Computed values

K₂PrI₅ in Pnma by r2SCAN+rVV10 (remark: without LO-TO splitting) → maximum zone-center phonon frequency (no LO-TO splitting) 146 cm-1
Ca₂LaNbO₆ in R3 by r2SCAN (remark: without LO-TO splitting) → maximum zone-center phonon frequency (no LO-TO splitting) 723 cm-1
Na₃YBr₆ in P2₁/c by r2SCAN+rVV10 (remark: without LO-TO splitting) → maximum zone-center phonon frequency (no LO-TO splitting) 215 cm-1
Ti₃SnO₇ in P2₁/m by r2SCAN (remark: has imaginary modes; without LO-TO splitting) → maximum zone-center phonon frequency (no LO-TO splitting) 839 cm-1
In₂Se₃ in P3̄m1 by r2SCAN+rVV10 (remark: has imaginary modes; without LO-TO splitting) → maximum zone-center phonon frequency (no LO-TO splitting) 210 cm-1 [measured: In2Se3 (3-layer polytype, R3m): highest zone-centre phonon = 247.5 cm⁻¹ (powder, Raman)]
Ca2PI in R-3m by r2SCAN+rVV10 (remark: without LO-TO splitting) → maximum zone-center phonon frequency (no LO-TO splitting) 260 cm-1
delafossite LuAgO2 in R-3m by r2SCAN (remark: without LO-TO splitting) → maximum zone-center phonon frequency (no LO-TO splitting) 622 cm-1
BiIn₂Se₄ in P4/nnc by r2SCAN+rVV10 (remark: without LO-TO splitting) → maximum zone-center phonon frequency (no LO-TO splitting) 245 cm-1
Ba₃Y₂TcO₉ in P3̄m1 by r2SCAN (remark: has imaginary modes; without LO-TO splitting) → maximum zone-center phonon frequency (no LO-TO splitting) 773 cm-1
Nb₂Rh₂InSb in I4̄2d by r2SCAN (remark: without LO-TO splitting) → maximum zone-center phonon frequency (no LO-TO splitting) 236 cm-1
K₂AuP in Cmcm by r2SCAN+rVV10 (remark: without LO-TO splitting) → maximum zone-center phonon frequency (no LO-TO splitting) 324 cm-1
BiAlTeO₆ in P3̄1c by r2SCAN (remark: without LO-TO splitting) → maximum zone-center phonon frequency (no LO-TO splitting) 760 cm-1
MgZn₂MnS₄ in I4̄2m by r2SCAN (remark: without LO-TO splitting) → maximum zone-center phonon frequency (no LO-TO splitting) 360 cm-1
Bi₆ZrO₁₂ in R3̄ by r2SCAN (remark: has imaginary modes; without LO-TO splitting) → maximum zone-center phonon frequency (no LO-TO splitting) 672 cm-1
BaCaTaN₃ in Cmcm by r2SCAN (remark: has imaginary modes; without LO-TO splitting) → maximum zone-center phonon frequency (no LO-TO splitting) 803 cm-1
MgB₂O₄ in Pbcn by r2SCAN (remark: without LO-TO splitting) → maximum zone-center phonon frequency (no LO-TO splitting) 1595 cm-1